DFT results

With rev-vdW-DF2, we obtain for Ge4S2SeTe (Pm, monoclinic) (+2% equibiaxial strain in (001), other strain components zero) (remark: doubtful) a distance from Te to its farthest first-shell neighbor of 3.451 Å.
With GGA-PBE, we obtain for HgS2Zn (R3m, rhombohedral) (at p = 4 GPa) a volumetric change of -5.901 %.
Calculations on Ga2AlAs2Sb (P3m1) with r²SCAN yield a lowest optical-branch frequency at the BZ center (negative for an imaginary mode) of 50.68 cm⁻¹.
With r²SCAN, we obtain for Hf2YZr (Pmm2, orthorhombic) (uniaxial [001] strain of +3.6%) a density of electronic states g(E) within roughly 0.2 eV on either side of the Fermi level of 0.831 states/eV per atom, a mean carrier speed at the Fermi energy of 2.924 10⁵ m/s, a ΔE vs. the undeformed cell of 10.80 meV/atom and a stress along the uniaxial loading direction (positive for tension) of 3.763 GPa.
Calculations on beta-cobalt aluminide ((110)-plane biaxial strain: -0.5%) with PET-MAD-S 1.6 (machine-learned potential) yield an atomic volume of 11.1 Å³/atom.
With MACE-MPA-0 (machine-learned potential), we obtain for ZnSiSb2 (R3m) a Hill shear modulus of 13.98 GPa, an isotropic Young's modulus in the Voigt–Reuss–Hill (VRH) scheme of 38.04 GPa, a C11 of 71.16 GPa, a C12 of 41.62 GPa, a C13 of 28.48 GPa and a C33 of 70.84 GPa.
Calculations on HfS2Se2Sn (P3m1, trigonal) ((0001)-plane biaxial strain: -1.5%) with PBE+D3(BJ) (remark: doubtful) yield an orientationally averaged electronic relative permittivity εr,∞ of 10.17 and a zero-frequency electronic refractive index (directional average) of 3.189.
Calculations on AlIn5P6 (P-4m2, tetragonal) with MACE-MPA-0 (machine-learned potential) yield an atomic volume of 25.6 Å³/atom.
With rev-vdW-DF2, we obtain for PbVNAs (P3m1) a density of electronic states g(E) within roughly 0.2 eV on either side of the Fermi level of 0.536 states/eV per atom, a mean carrier speed at the Fermi energy of 5.417 10⁵ m/s, a spin polarization near the Fermi level of 13.22 % and a largest single-site spin moment (m_max) of 1.043 Bohr magnetons.
With HSE06@PBE, we obtain for Al2PAs (P3m1) (-0.8% uniaxial strain along [0001]) a calculated minimum vertical band gap of 2.657 eV.
Calculations on GaInP2 (P3m1, trigonal) with GGA-PBE yield a Debye temperature derived from elastic moduli of 340.9 K.
With r²SCAN, we obtain for 2H-AgNiO2 (P63/mmc) (on the lattice of AuNiO2) a density of electronic states g(E) within roughly 0.2 eV on either side of the Fermi level of 0.398 states/eV per atom, a spin polarization near the Fermi level of 100 % and a largest single-site spin moment (m_max) of 0.967 Bohr magnetons. When unstrained AgNiO2 (2H delafossite, charge-ordered tripled cell, P6322) is measured, the ordered moment is 1.552 μB (for Ni, 4 K, neutron powder diffraction).
With LDA, we obtain for S5TaV (Pm, monoclinic) (at p = 0.5 GPa) (remark: doubtful) a largest single-site spin moment (m_max) of 0.001 Bohr magnetons.
With r²SCAN, we obtain for Al2B2N3P (Pmm2, orthorhombic) a calculated minimum vertical band gap of 1.911 eV.
Calculations on Ge2SSe (Pmn21) (+1.6% biaxial strain in the (010) plane, other dimensions held) with rev-vdW-DF2 yield a ⟨dNN⟩ of 2.517 Å, a shortest bond length from S to its first coordination sphere of 2.442 Å and a distance from S to its farthest first-shell neighbor of 2.510 Å.
Calculations on alpha-cristobalite silica (P41212, tetragonal) with SevenNet-l3i5 (machine-learned potential) yield an atomic volume of 15.4 Å³/atom. When SiO2 (P41212) is measured, the volume is 14.35 Å³/atom (diffraction).